Calculated properties

formula; symmetry; case; method; volume [Å³ per atom]; lab value
Mo₀.₂₃₈Sn₀.₇₆₂S₂; P3̄m1; randomly mixed alloy; r2SCAN+rVV10; 22; -
cubic LAO; -; -; DFT-r2SCAN; 11; volume = 11.11 Å³/atom (diffraction)
TlSbO2; C2/c; -; r2SCAN+rVV10; 20; -
AgAl₀.₆₅In₀.₃₅Te₂; I4̄2d; randomly mixed alloy; r2SCAN+rVV10; 31; -
Sn0.738Hf0.262O2; P42/mnm; random alloy; DFT-r2SCAN; 12; -
Ti₀.₇₅Ta₀.₂₅B₂; P6/mmm; randomly mixed alloy; DFT-r2SCAN; 9; -
BN0.923As0.077; F-43m; random alloy; DFT-r2SCAN; 6; -
AgAl0.5Sc0.5O2; R-3m; random alloy; DFT-r2SCAN; 12; -
Zn₀.₇₅Ni₀.₂₅Pt; P4/mmm; randomly mixed alloy; DFT-r2SCAN; 14; -
AlSiP3; Pnma; -; DFT-r2SCAN; 18; volume = 17.61 Å³/atom (diffraction)
LaTaON2; Fmmm; -; DFT-r2SCAN; 13; -
Ti5Se8; C2/m; -; DFT-r2SCAN; 21; -